Computed values

formula & space group & experiment & functional & result \\
\hline
BaMo(PO$_{4}$)$_{2}$ & C2/m, No. 12 & volume 14.06 Å³/atom (diffraction) & r2SCAN & volume 14.2 Å³/atom \\
PdCl$_{3}$ & C2/m, No. 12 & - & r2SCAN+rVV10 & formation energy -0.62 eV/atom \\
LaCo$_{9}$Si$_{4}$ & I4/mcm, No. 140 & - & r2SCAN & density 7.49 g/cm³; energy above competing phases -15 meV/atom; cohesive energy 5.04 eV/atom; states at Fermi level 0.39 per eV per atom \\
BeB$_{3}$O$_{5}$F & P2$_{1}$, No. 4 & - & r2SCAN & magnetic moment 0.00 μB/atom \\